Calculated properties

Calculations on Sn2GeSe6 (space group P-31m) (-1.2% isotropic strain within the (0001) plane) with r2SCAN+D3(BJ) yield a volume per atom of 24.9 Å³/atom.
In experiments on ZnTe (F-43m), the volume is 28.22 Å³/atom (diffraction). With Stillinger-Weber (force field), we obtain for ZnTe (space group P6422) (remark: doubtful: it relaxed to a cell whose proportions differ from the given one's by over 8%) a volume per atom of 26.8 Å³/atom.
Calculations on ordered Na0.5Li0.5Si (space group Imm2) with PBE yield a volume per atom of 26.5 Å³/atom.
With PET-OMat-S (machine-learned potential), we obtain for MgCdZn2O4 (space group Pm) (+2% isotropic strain within the (100) plane) a volume per atom of 13.5 Å³/atom.
With PBE, we obtain for AgTlB4C4 (space group P2/m) a volume per atom of 12.6 Å³/atom.
With EAM (force field), we obtain for PtNi5 (space group Pmmm) a volume per atom of 11.3 Å³/atom.
Calculations on ZrTaW4N6 (space group P3m1) (+0.5% isotropic strain within the (0001) plane) with PBEsol yield a volume per atom of 10.4 Å³/atom.
Calculations on Ti4InAlN2 (space group P-6m2) (+1.2% isotropic strain within the (11-20) plane) with PET-OMAD-S (machine-learned potential) yield a volume per atom of 13.7 Å³/atom.
Experimentally, unstrained MgSiO3 (Pbca) has a volume of 10.41 Å³/atom (diffraction). Calculations on magnesium metasilicate (space group R3c) (-1.2% isotropic strain within the (0001) plane) with MACE-MPA-0 (machine-learned potential) yield a volume per atom of 8.5 Å³/atom.
Calculations on VCrB7C (space group Pm) (+2.25% isotropic strain within the (001) plane) with MACE-MPA-0 (machine-learned potential) yield a volume per atom of 7.8 Å³/atom.
Calculations on NbP (space group I41md) (at 2.5 GPa) with optB88-vdW yield a volume per atom of 16.0 Å³/atom.
Calculations on Gd3Sc8Ru4 (space group Fm-3m) with PBE+U yield a volume per atom of 21.6 Å³/atom.
With PBEsol, we obtain for ordered Hf0.75Zr0.25O2 (space group P-4m2) (+2% isotropic strain within the (100) plane) a volume per atom of 11.2 Å³/atom.
Calculations on half-Heusler ZrCoBi with PBEsol yield a volume per atom of 19.3 Å³/atom.
In experiments on unstrained ZnS (4-layer polytype, P63mc), the volume is 19.81 Å³/atom (diffraction). With PET-OMat-S+D3(BJ) (machine-learned potential), we obtain for 4H-zinc sulfide (+1.6% isotropic strain within the (0001) plane) a volume per atom of 19.9 Å³/atom.
Calculations on PtPdNi2 (space group P4mm) with PBE yield a volume per atom of 13.3 Å³/atom.
Experiment gives CuAlO2 (P63/mmc) a volume of 9.99 Å³/atom (diffraction). With PBEsol, we obtain for 2H-copper aluminum oxide (space group P63/mmc) a volume per atom of 9.9 Å³/atom.
Experimentally, unstrained BaFBr (P4/nmm) has a volume of 25.20 Å³/atom (diffraction). Calculations on PbFCl-type BaFBr (+2.4% [110] uniaxial strain) with PET-OMat-S (machine-learned potential) yield a volume per atom of 26.7 Å³/atom.
With PBE, we obtain for Si3Ge2Sn (space group P3m1) (+1% [0001] uniaxial strain) a volume per atom of 24.0 Å³/atom.
Calculations on MgZn3O4 (space group P3m1) (+1% biaxial strain in the (0001) plane) with LDA yield a volume per atom of 11.6 Å³/atom.
Calculations on NbMn (space group R-3m) with PBEsol yield a volume per atom of 14.4 Å³/atom.
Experiment gives unstrained HfB2 (P6/mmm) a volume of 9.90 Å³/atom (diffraction). Calculations on hexagonal hafnium diboride (+2.4% isotropic strain within the (0001) plane) with MACE-MPA-0 (machine-learned potential) yield a volume per atom of 10.3 Å³/atom.
With MACE-MPA-0 (machine-learned potential), we obtain for half-Heusler IrMnSb (+1.5% isotropic strain within the (111) plane) a volume per atom of 19.3 Å³/atom.
Calculations on TiPtSiGe (space group Pmn21) with SCAN yield a volume per atom of 15.6 Å³/atom.